DFT results

At the r²SCAN level, L21 GaFeCo2 shows a highest magnetic moment on any atom of 2.95 μ_B, a saturation magnetization of 1.32 T and a modulus of the electron spin polarization P(EF) of 6 %. When it is measured, the saturation moment per atom is 1.26 μB.